Simulation summary

At the SCAN level, substitutional Re on the Ta site (Re<sub>Ta</sub>) in L12 TaCo<sub>3</sub> (1 in every 8 substituted) (remark: doubtful: it includes the strain energy of another functional's geometry) shows a ΔE<sub>sub</sub> of 1.18 eV.

At the GAM level, neutral antisite Sb on the As sublattice (Sb<sub>As</sub>) (site 3 of 3) in monoclinic In<sub>4</sub>Ga<sub>2</sub>As<sub>3</sub>Sb<sub>3</sub> (Pm, No. 6) (calculated in a cell of 24 atoms) shows an electronic DOS in a window of about ±0.4 eV centered on the Fermi energy of 0.064 states/eV per atom.

At the DFT (r2SCAN) level, monoclinic zinc tantalum oxide Zn<sub>3</sub>Ta<sub>2</sub>O<sub>8</sub> (C2/c, No. 15) shows a lattice constant a of 8.865 Å, a lattice parameter b of 8.411 Å, a lattice constant c of 9.505 Å and an angle between the a and c axes of the conventional cell of 116.1 °. When it is measured, a = 9.53, b = 8.39, c = 8.9 Å (on the paper's own axes).

At the optB88-vdW+SOC level, monoclinic intermetallic Ca<sub>2</sub>MgCoRh (C2/c, No. 15) shows an electronic DOS in a window of about ±0.4 eV centered on the Fermi energy of 0.750 states/eV per atom, a maximum site-projected spin moment of 1.035 μ_B and a largest magnitude of the atomic orbital moment μ<sub>L</sub> of 0.065 μ_B.

At the DFT (r2SCAN) level, the (110) surface of Y2InN (Cmcm) (10.3 Å film) shows an average nearest-neighbor distance ⟨d<sub>NN</sub>⟩ of 2.453 Å, a film thickness (nucleus to nucleus) of 9.229 Å and a smallest interatomic separation of 2.185 Å.

According to DFT (LDA), a 2D form of ordered Hf<sub>0.5</sub>Zr<sub>0.5</sub>SnSe<sub>4</sub> (remark: doubtful) has a vacuum work function of 6.11 eV.

According to hybrid DFT (HSE06), a neutral yttrium vacancy defect in NaP2S6Y (P-1, #2) (relative to the pure elements, supercell of 40 atoms) (remark: doubtful: it includes the strain energy of another functional's geometry) has an energy of formation of 9.46 eV.

At the r2SCAN-L level, hexagonal Hf<sub>4</sub>C<sub>2</sub>SbAs (P-6m2, No. 187) (remark: doubtful: it includes the strain energy of another functional's geometry) shows a ΔH<sub>f</sub> of -0.94 eV atom⁻¹.

At the HSE06+D3(BJ) level, substitutional As on the Se site (As<sub>Se</sub>) in monoclinic Sb<sub>6</sub>S<sub>2</sub>Se<sub>2</sub>Te<sub>5</sub> (C2/m, No. 12) (25% As doping) shows a theoretical maximum bandgap in the neighbourhood of the Fermi energy of 0.345 eV and a theoretical gap between the highest occupied and lowest unoccupied levels of 0.000 eV.

According to HISS, orthorhombic intermetallic NbW<sub>2</sub>Mo<sub>3</sub> (Cmmm, No. 65) has a theoretical band-gap energy of 0.00 eV.

At the WC level, substitutional Ru on the Al site (Ru<sub>Al</sub>) in rhombohedral lanthanum aluminum oxide (R-3c, No. 167) (25% Ru doping) shows a net spin magnetisation per cell of 1 μ_B and a maximum site-projected spin moment of 0.547 μ_B.

At the DFT (r2SCAN) level, substitutional Ga on the B site (Ga<sub>B</sub>) (4-fold site) in orthorhombic potassium octahydridotriborate (KB<sub>3</sub>H<sub>8</sub>) (Cmcm, No. 63) (1 in every 12 substituted) (remark: doubtful) shows a ΔE<sub>sub</sub> of 1.09 eV.

According to DFT (r2SCAN), tetragonal vanadium tungsten silicide VW<sub>4</sub>Si<sub>3</sub> (101) (I4/mcm, No. 140) (8.6 Å slab) has a vacuum work function of 4.49 eV.

According to vdW-DF-cx, substitutional Cl on the O site (Cl<sub>O</sub>) (next to 1 Hf and 2 Sn) in orthorhombic hafnium tin oxide HfSnO<sub>4</sub> (Pmmm, No. 47) (3.12% Cl doping) has a theoretical maximum bandgap in the neighbourhood of the Fermi energy of 1.793 eV and a theoretical gap between the highest occupied and lowest unoccupied levels of 0.000 eV.

According to hybrid DFT (HSE06), ZrV2N4 (Cmcm) has an electronic DOS in a window of about ±0.4 eV centered on the Fermi energy of 0.273 states/eV per atom.

According to mBEEF, a (100) thin film of intermetallic Y<sub>8</sub>Ag<sub>2</sub>Ga (slab thickness of about 8 Å, indexed in the ordered cell, Ag atoms nearest the surface replaced with Cu) has an electronic DOS in a window of about ±0.2 eV centered on the Fermi energy of 0.954 states/eV per atom.

At the LAK level, triclinic Al<sub>4</sub>B<sub>2</sub>N<sub>2</sub>As<sub>3</sub>P (P1, No. 1) (remark: doubtful: it includes the strain energy of another functional's geometry) shows a ΔH<sub>f</sub> of -0.49 eV atom⁻¹.

According to hybrid DFT (HSE06), tetragonal CdGa<sub>2</sub>SiAs<sub>4</sub> (I-42m, No. 121) has an atomic volume of 23.4 Å³ per atom.

At the BLYP+D3 level, monoclinic ordered In<sub>0.2</sub>Al<sub>0.8</sub>As<sub>0.6</sub>Sb<sub>0.4</sub> (Cm, No. 8) (remark: doubtful: it includes the strain energy of another functional's geometry) shows a ΔH<sub>f</sub> of -0.54 eV atom⁻¹.

At the PET-OMat-S (machine-learned potential) level, CsScS2 (R3m) shows an incompressibility of 45 GPa.

At the r2SCAN+D3(BJ)-ATM level, substitutional Br on the S site (Br<sub>S</sub>) in a sheet of ordered MoS<sub>0.5</sub>SeTe<sub>0.5</sub> (25% Br doping) (remark: doubtful) shows a conduction band minimum below the vacuum level of 3.75 eV.

At the optB88-vdW level, substitutional Hf on the Zr site (Hf<sub>Zr</sub>) in cubic intermetallic ZrRuNiIn (F-43m, No. 216) (1 in every 8 substituted) shows an electronic DOS in a window of about ±0.4 eV centered on the Fermi energy of 0.671 states/eV per atom.

According to DFT (r2SCAN), tetragonal beryllium cadmium tin arsenide BeCdSn<sub>2</sub>As<sub>4</sub> (100) (I-4, No. 82) (8.7 Å slab) has a conduction band minimum below the vacuum level of 4.05 eV.

According to hybrid DFT (HSE06), substitutional Ta on the Y site (Ta<sub>Y</sub>) (next to 10 Ga and 3 Ni) in orthorhombic intermetallic Y<sub>2</sub>RuNiGa<sub>4</sub> (Amm2, No. 38) (1 in every 8 substituted) has an electronic DOS in a window of about ±0.4 eV centered on the Fermi energy of 0.456 states/eV per atom.

At the EAM (force field) level, trigonal intermetallic Ti<sub>2</sub>Ni<sub>3</sub>Cu (P-3m1, No. 164) (remark: without LO-TO splitting) shows a highest Γ-point phonon frequency of 292 cm^-1.

According to hybrid DFT (HSE06), a (010) thin film of mercury gallium selenide HgGa<sub>2</sub>Se<sub>2</sub> (thickness ≈ 9 Å, indexed as {11-20} in the underlying hexagonal cell, Te substituted for the outermost Se) has a conduction band minimum below the vacuum level of 3.84 eV.

At the hybrid DFT (HSE06) level, trigonal YTlGeBr<sub>6</sub> (P312, No. 149) shows a theoretical band-gap energy of 4.08 eV.

At the PBEsol+DMFT level, neutral antisite Mn on the Ag sublattice (Mn<sub>Ag</sub>) in tetragonal intermetallic MnAgAl<sub>2</sub> (P4/mmm, No. 123) (calculated in a cell of 32 atoms) shows a largest persistent d-electron local moment in the paramagnet of 2.964 μ_B and a largest instantaneous d-electron local moment of 3.208 μ_B.

According to vdW-DF2, substitutional Cd on the Ag site (Cd<sub>Ag</sub>) in hexagonal intermetallic TiAg<sub>2</sub> (P6/mmm, No. 191) (1 in every 18 substituted) (remark: doubtful: it includes the strain energy of another functional's geometry) has a ΔE<sub>sub</sub> of -0.08 eV.

At the r2SCAN+rVV10+SOC level, rhombohedral Pb<sub>4</sub>CdS<sub>3</sub>Se<sub>2</sub> (11-20) (R3m, No. 160) (8.3 Å slab) (remark: doubtful: it includes the strain energy of another functional's geometry) shows a surface energy σ of 0.39 J/m^2.

According to DFT (r2SCAN), orthorhombic intermetallic MoPt<sub>3</sub> (110) (Pmmm, No. 47) (9.0 Å slab) has a vacuum work function of 5.36 eV.

According to DFT (PBEsol), orthorhombic Ag<sub>3</sub>BrI<sub>2</sub> (010) (Imm2, No. 44) (13.5 Å slab) has an ionisation energy of 5.82 eV.